First-principles data

Compound; Space group; Functional; Remark; Result; measured
Y3Ni13B2; P6/mmm; DFT (PBE); -; magnetic moment per atom 0.08 Bohr magnetons per atom; Y3Ni13B2 (phase not stated): saturation moment per atom 0.0139 μB (5 K, in 5 T, weak ferromagnetism)
LuCoS; F-43m; DFT (PBE); -; ΔEf -0.62 eV atom⁻¹; -
molybdenum dioxydichloride; #42; vdW-DF3-opt2; -; magnetic moment per atom 0.00 Bohr magnetons per atom; -
Gd(OH)2Cl; P21/m; DFT (r2SCAN); -; average volume per atom 12.1 Å^3/atom; volume 12.16 Å³/atom (293 K, diffraction)
SrLu2ZrO6; R3; DFT (r2SCAN); -; r2SCAN-calculated ε_inf 3.99; -
CoCaF6; #148; r2SCAN+U; -; average volume per atom 13.1 Å^3/atom; -
Rh2CrTe4; #12; DFT (r2SCAN); -; ΔEf -0.43 eV atom⁻¹; -
TiFeLiO4; #8; r2SCAN+U; -; calculated smallest valence-to-conduction band separation at the same k-point 1.89 eV; -
TaHfYO6; #2; DFT (r2SCAN); -; average volume per atom 11.9 Å^3/atom; -
potassium fluoborate; #180; DFT (PBE); -; average volume per atom 19.3 Å^3/atom; KBF4 (Pnma): volume 11.61 Å³/atom (diffraction)
ScNa3Cl6; #14; hybrid DFT (HSE06); -; calculated smallest valence-to-conduction band separation at the same k-point 5.66 eV; -
Co3Se4O10Cl2; C2/m; r2SCAN+U; -; average volume per atom 15.0 Å^3/atom; -
Co2KCs4F12; #123; r2SCAN+U; -; ΔEf -2.65 eV atom⁻¹; -
Ag2RbAs; #141; HSEsol; -; magnetic moment per atom 0.00 Bohr magnetons per atom; -
Mn2PrBaO5; #123; hybrid DFT (HSE06); 4f levels left out; electronic band gap at the HSE06 level 0.00 eV; -
Li4Sr3Ge2N6; C2/m; DFT (PBE); -; "mass per unit volume 4.36 g/cm3; cohesive energy 3.93 eV atom⁻¹"; -
Fe6NbGe6; #191; DFT (r2SCAN); -; ΔEf -0.11 eV atom⁻¹; -
TlZnSr2; #225; DFT (r2SCAN); -; "mass per unit volume 5.85 g/cm3; cohesive energy 2.13 eV atom⁻¹; electronic density of states at the Fermi level N(EF) 0.737 per eV per atom"; -
Mn2TlSbTe; P4mm; a test of r2SCAN's magnetic order (no splitting calculated); -; HSE06 mean altermagnetic band splitting 0.000 eV; -
beta-Al2Ca3N4; -; derived from the RPA on formation and cohesion (on PBEsol's orbitals); -; random-phase approximation (RPA) formation energy E_f normalized per N atom -2.76 eV; -
LaPb2Cl2F5; #44; r2SCANh; -; calculated band gap Eg 5.13 eV; -
Ba2TaAg3P4; P42/nnm; hybrid DFT (HSE06); -; calculated band gap Eg 0.00 eV; -
Mo3Cs2As3; #187; r2SCAN+rVV10; -; "mass per unit volume 5.82 g/cm3; formation energy with respect to competing phases -14 meV/atom; cohesive energy 4.03 eV atom⁻¹; electronic density of states at the Fermi level N(EF) 0.35 per eV per atom"; -
Li2GaCrO4; P2/c; hybrid DFT (HSE06); -; electronic band gap at the HSE06 level 5.33 eV; -
molybdic oxide; #157; r2SCAN+rVV10; -; ΔEf -2.07 eV atom⁻¹; MoO3 (molybdite, Pnma): formation enthalpy -745.2 kJ/mol, or -1.931 eV/atom (298 K)
VFeMgO5; #15; DFT (r2SCAN); -; average volume per atom 12.1 Å^3/atom; -
hcp Ga; P63/mmc; DFT (r2SCAN); -; ΔEf 0.16 eV atom⁻¹; -
Co2Cr3AsN; #227; DFT-LDA; -; average volume per atom 10.0 Å^3/atom; -
InNaF4; #141; hybrid DFT (HSE06); -; calculated band gap Eg 5.91 eV; -
Cu3Ti2F14; P-1; r2SCAN+U; -; "mass per unit volume 2.98 g/cm3; formation energy with respect to competing phases 65 meV/atom"; -
RbTlSn2Po6; P1; DFT (r2SCAN); -; magnetic moment per atom 0.00 Bohr magnetons per atom; -
CrAsS; #29; DFT (r2SCAN); -; "mass per unit volume 5.02 g/cm3; formation energy with respect to competing phases 55 meV/atom; cohesive energy 3.72 eV atom⁻¹"; -